Ca2V2O7 (space group C2/m); r2SCAN; average distance from Ca to its 6 nearest neighbors: 2.365 Å
trigonal AlNaSe2 (space group P-3m1); PBEsol; frequency of the lowest Γ-point optical mode (negative values denote imaginary frequencies): 122.4 cm⁻¹; average ε∞: 6.558; average lattice thermal conductivity at 300 K: 4.612 W/(m K); lattice contribution to the thermal conductivity normal to the c axis at 300 K: 5.648 W/(m K); c-axis phonon thermal conductivity κph at T = 300 K: 2.541 W/(m K); direction-averaged lattice contribution to the thermal conductivity at 300 K with every element isotopically pure: 4.706 W/(m K)
tetragonal GaNiLa2 (space group P4/mmm); HSE06; bulk modulus K: 59 GPa
Ba4Sr2Se3Te3 (space group P-1); PBEsol; speed of sound (longitudinal, polycrystalline): 3.575 km/s; vt (polycrystal): 2.041 km/s; θD^el: 203.6 K
wurtzite CdTe; HSE06; computed smallest direct gap: 1.553 eV; vs measured: CdTe (P63mc): band gap = 1.47 eV (film, UV-Vis absorption)
CuGa3P2Se2 (space group P-4m2), on the lattice of CuAl3P2Se2; LAK; computed smallest direct gap: 1.210 eV
tetragonal AuPt2Hf (space group P4/mmm); GAM; V/N: 17.4 A^3/atom
monoclinic AgNaGe2H6 (space group Pm); r2SCAN; CBM effective mass: 0.47 mₑ